Simulation summary

According to DFT-r2SCAN, MgCdZnWO$_6$ [R3, no. 146] has a computed direct band gap of 3.332 eV.

According to DFT-r2SCAN, Cs2SrCl4 [I4/mmm] has a computed direct band gap of 5.626 eV.

At the HISS level, MgB$_2$GeN$_4$ [I-42m, no. 121] (+2.4% uniaxial deformation along [100]) shows a computed direct band gap of 5.118 eV.

At the DFT-HSE06 level, Na$_2$YBiTe$_3$Se [Pm, no. 6] (+2% (010) biaxial strain, out-of-plane dimension fixed) shows a computed direct band gap of 2.200 eV.

Experiment gives YNbO4 (C2/c) a band gap of 4.4 eV (transmittance). According to HISS, tetragonal yttrium niobate [I4$_1$/a, no. 88] has a computed direct band gap of 6.585 eV.

At the HSE12s level, Sc3InN4 [Cmmm] shows a computed direct band gap of 2.051 eV.

At the HSE12s+SOC level, wolframite-type scandium tantalate [P2/c, no. 13] (-1% uniaxial deformation along [010]) shows a computed direct band gap of 6.213 eV, a strain-induced change in total energy of 0.695 meV per atom and a uniaxial normal stress (compression negative) of -1.933 GPa.

At the DFT-r2SCAN level, Ca$_2$CdTe$_3$ [P-3m1, no. 164] (at the lattice parameters of Ca$_2$MgTe$_3$) shows a computed direct band gap of 2.076 eV.